Calculated properties

formula; symmetry; system; method; remark; result; experimental value
Ga3YN4; P-43m, No. 215; on the lattice of Ga3InN4; PET-MAD-S 1.6 (machine-learned potential); -; "longitudinal speed of sound in a polycrystal 6.801 km/s; transverse speed of sound in a polycrystal 3.224 km/s; elastic Debye temperature 467.1 K"; -
Fe5B2Ge; I4/mcm, No. 140; -; GGA-PBE; -; formation energy -0.23 eV/atom; -
osmium; P6_3/mmc, No. 194; +1% biaxial strain in the (11-20) plane; GGA-PBE; -; lowest optical phonon at the zone centre (negative if imaginary) 156.3 cm⁻¹; -
3R-WS2; R3m; -; rVV10; -; "shear modulus (Hill average) 38.47 GPa; Young's modulus (Hill average) 95.06 GPa; elastic constant C11 227.4 GPa; elastic constant C12 54.12 GPa; elastic constant C13 15.77 GPa"; WS2 (P63/mmc): Young's modulus = 302.4 GPa (monolayer)
MgPbZnS3; Imm2, No. 44; -; MACE-MPA-0+D3(BJ) (machine-learned potential); -; formation energy -0.85 eV/atom; -
Ga2InB3N6; R3, No. 146; at 3 GPa; DFT-LDA; -; calculated smallest direct gap 1.765 eV; -
SrPd2As2; P4/nmm; -; GGA-PBEsol; -; formation energy -0.80 eV/atom; -
IrCoCuAl; F-43m, No. 216; -; PET-OMat-S (machine-learned potential); -; volume 12.7 Å³/atom; -
TiNbS4; P-6m2, No. 187; -; PBE+rVV10L; -; density of states within about 0.2 eV of the Fermi level 0.536 states/eV per atom; -
cubic Laves phase TiCo2; -; -; GGA-PBE; doubtful; magnetic moment 0.41 μB/atom; -
Ta2VOs; Fm-3m; -; r²SCAN; -; volume 15.8 Å³/atom; -
HfTeO4; Cmmm, No. 65; -; GGA-PBEsol; -; formation energy -2.25 eV/atom; -
Bi3Sb5; R3m; +1.5% biaxial strain in the (0001) plane; MACE-MPA-0+D3(BJ) (machine-learned potential); -; "energy relative to the unstrained cell 2.068 meV/atom; mean in-plane stress, positive in tension 0.687 GPa"; -
Cs2LiSbI6; Fm-3m, No. 225; at 1.5 GPa; r²SCAN; without LO-TO splitting; highest zone-center phonon 217 cm-1; -
Mo4GaSe8; F-43m, No. 216; +1.6% biaxial strain in the (001) plane; PET-OMat-S (machine-learned potential); -; volume 21.3 Å³/atom; unstrained Mo4GaSe8 (F-43m): volume = 20.17 Å³/atom (diffraction)
diphosphorus triselenide; R-3m, No. 166; -; PET-OMat-S+D3(BJ) (machine-learned potential); -; bulk modulus 37 GPa; -
ZrTa2Mo3C6; P2/m, No. 10; +2.4% biaxial strain in the (001) plane, other dimensions held; PET-MAD-S 1.6 (machine-learned potential); -; "energy relative to the unstrained cell 22.98 meV/atom; mean in-plane stress, positive in tension 13.39 GPa"; -
cadmium(II) telluride; -; -1.5% biaxial strain in the (001) plane; DFT-LDA; without LO-TO splitting; highest zone-center phonon 156 cm-1; unstrained CdTe (F-43m): highest zone-centre phonon = 141 cm⁻¹ (Raman scattering)
D023 zirconium trialuminide; -; at 4 GPa; GGA-PBE; -; density of states within about 0.2 eV of the Fermi level 0.261 states/eV per atom; -
niobium(IV) telluride; P6_3/mmc, No. 194; -; LDA (VWN); -; density of states within about 0.2 eV of the Fermi level 0.823 states/eV per atom; -
anatase titanium(IV) oxide; I4_1/amd, No. 141; +2.4% biaxial strain in the (001) plane; GGA-PBE; -; volume 11.9 Å³/atom; unstrained TiO2 (I41/amd): volume = 11.17 Å³/atom (diffraction)
La2YAlO6; R-3; -; DFT-LDA; -; elastic Debye temperature 388.9 K; -
Ge2Y2O5; P-3m1, No. 164; -; DFT-LDA; doubtful: it includes the strain energy of another functional's geometry; formation energy -2.36 eV/atom; -
MgAl3; Cmmm, No. 65; +3% biaxial strain in the (001) plane; GGA-PBE; doubtful; energy relative to the unstrained cell 8.344 meV/atom; -
ditantalum pentoxide; Cmmm, No. 65; +2% uniaxial strain along [010], other dimensions held; r2SCAN+rVV10; -; calculated band gap 2.61 eV; unstrained Ta2O5 (phase not stated): band gap = 3.9 eV
Zn2SSe; R3m; -1.2% uniaxial strain along [0001]; SevenNet-0 (machine-learned potential); -; "energy relative to the unstrained cell 0.908 meV/atom; uniaxial stress, positive in tension -1.103 GPa"; -
elemental cadmium; P6/mmm, No. 191; -; GGA-PBE; without LO-TO splitting; highest zone-center phonon 109 cm-1; -
Nb3AsP2; Cm; Cm order with 50% unlike pairs; r²SCAN; doubtful: it includes the strain energy of another functional's geometry; formation energy -0.96 eV/atom; -
Zn5SeTe4; R3m, No. 160; -; GGA-PBEsol; -; volume 26.8 Å³/atom; -
Ni5Ga3Sn2; Cmcm; -; GGA-PBE; -; formation energy -0.32 eV/atom; -
Ti7Ag3Al4; P4mm, No. 99; -; GGA-PBEsol; -; density of states within about 0.4 eV of the Fermi level 1.011 states/eV per atom; -
MnFePt6; P4/mmm, No. 123; -; r²SCAN; -; "density of states within about 0.2 eV of the Fermi level 0.536 states/eV per atom; spin polarisation near the Fermi level 13.04 %; largest spin moment on one atom 4.195 μB"; -